First-principles data

According to PBE+D3, a sheet of 4H-SnS2 (P63mc) (4 layers) has an electron affinity of 5.3 eV. Experiment gives SnS2 (P-3m1) an electron affinity of 4.16 eV (single crystal, 300 K, slight surface contamination, possible band bending, XPS and IPES).
At the PBE+D3 level, a (110)-oriented CsCl-type RbBr surface (Pm-3m) (film thickness 17.3 Å) shows an electron affinity of 1.5 eV.
According to r²SCAN, a 2D sheet of TiSSe (P63mc) (thickness of 3 layers) (remark: doubtful) has an electron affinity of 5.9 eV.
According to vdW-DF2, a sheet of tetradymite-type Bi2Te2Se (R-3m) (3 layers) has an electron affinity of 5.0 eV.
According to GGA-PBE, a (010)-oriented ferroelectric NaNO2 surface (film thickness 5.5 Å) has an electron affinity of 3.8 eV.
At the revPBE level, a (11-20)-oriented ZrSiC2 surface (R3m) (film thickness 9.9 Å) shows an electron affinity of 2.7 eV.
At the r2SCAN+D3(BJ) level, a 2D sheet of BiSb3Se2Te4 (Cm) (1 ML) shows an electron affinity of 4.3 eV.
According to GGA-PBEsol, a (010)-oriented Hg2SSe surface (Cm) (film thickness 6.4 Å) has an electron affinity of 4.5 eV.
At the r²SCAN level, a (010)-oriented LaSbO4 surface (Pbcn) (film thickness 6.5 Å) shows an electron affinity of 2.1 eV.
At the LDA level, a 2D sheet of Janus SnSSe (thickness of 2 layers) (remark: doubtful) shows an electron affinity of 5.8 eV.
At the WC level, a (010)-oriented Cd4PbS5 surface (C2/m) (film thickness 7.8 Å) shows an electron affinity of 4.1 eV.
At the LDA level, a 2D sheet of BiSbTe3 (R3m) (thickness of 2 layers) shows an electron affinity of 4.7 eV.
At the RPBE level, a (100) thin film of Al2O3 (~12 Å thick) shows an electron affinity of 2.2 eV.
According to GGA-PBE, the (11-20) surface of YScAlN3 (P3m1) (6.3 Å film) has an electron affinity of 1.9 eV.
At the SCAN level, a (100)-oriented AlGa2P3 surface (Imm2) (film thickness 3.9 Å) shows an electron affinity of 3.7 eV.
According to PBE+D3(BJ), a (010)-oriented Ga3As2Sb surface (Imm2) (film thickness 6.3 Å) has an electron affinity of 4.5 eV.
At the HSE06@PBE level, a (10-10)-oriented ZnO surface (film thickness 14.2 Å) shows an electron affinity of 4.9 eV. In the lab, it shows an electron affinity of 4.6 eV ((10-10) face).
At the rev-vdW-DF2 level, a (100)-oriented ZrHfO4 surface (Cmmm) (film thickness 6.9 Å) (remark: doubtful: the cell isn't fully relaxed) shows an electron affinity of 3.6 eV.
According to r2SCAN+D3(BJ), a 2D sheet of Zr2Hf3S10 (C2/m) (thickness of 2 layers) has an electron affinity of 5.2 eV.
At the HSE06@PBE level, a (11-20)-oriented Zn2HgCdS4 surface (P3m1) (film thickness 5.9 Å) shows an electron affinity of 3.7 eV.
At the HSE level, a (110)-oriented GaSb surface (film thickness 8.6 Å) shows an electron affinity of 3.7 eV. In experiments on it, the electron affinity is 4.06 eV (single crystal, (110) face, photoelectric threshold minus gap).
According to GGA-PBE, a sheet of In6TeS5 (remark: doubtful) has an electron affinity of 4.3 eV.
At the r²SCAN level, a (11-20)-oriented LuCsS2 surface (R-3m) (film thickness 6.0 Å) shows an electron affinity of 1.8 eV.
According to GGA-PBE, a (001)-oriented wolframite-type TaScO4 surface (film thickness 10.2 Å) has an electron affinity of 3.2 eV.